Calculated properties

compound, space group, experiment, functional, volume [Å³/atom]
ScYGe, No. 129, -, DFT (r2SCAN), 23
Na4AsI, I41/amd, -, DFT (r2SCAN), 31
K3SbS4, Cmc21, volume = 29.12 Å³/atom (diffraction), DFT (r2SCAN), 29
NaCr5Se8, P-1, -, DFT (r2SCAN), 21
Zr2PbC, P63/mmc, -, DFT (r2SCAN), 19
IrMgPr2O6, No. 14, -, DFT (r2SCAN), 12
SnZr3La2Si3, No. 4, -, DFT (r2SCAN), 23
Ba2AuBi, I4/mmm, -, r2SCAN+rVV10, 36
K5Na3S4, Pm, -, HSEsol, 26
LiH6AsO6, No. 1, -, r2SCAN+rVV10, 7
MoIBr3, P2/m, -, r2SCAN+rVV10, 33
Ba3Cd2O3S2, R3m, -, r2SCAN+rVV10, 23